First-principles data

| Compound | Symmetry | System | measured | Functional | Calculated smallest direct gap [eV] |
|---|---|---|---|---|---|
| Na2LiF3 | P-3m1 | +2% biaxial strain in the (0001) plane | - | HSE06@PBE | 8.565 |
| GaAl3N4 | Pm | -2% uniaxial strain along [100] | GaAl3N4 (alloy, P63mc): band gap = 5.2 eV (film, doped, 295 K, photoluminescence) | PBE0@PBE | 5.369 |
| K2RbBiI6 | Fm-3m | - | - | PBE0 | 4.269 |
| cubic barium hydride (BaH2) | Fm-3m | - | - | TPSS | 2.603 |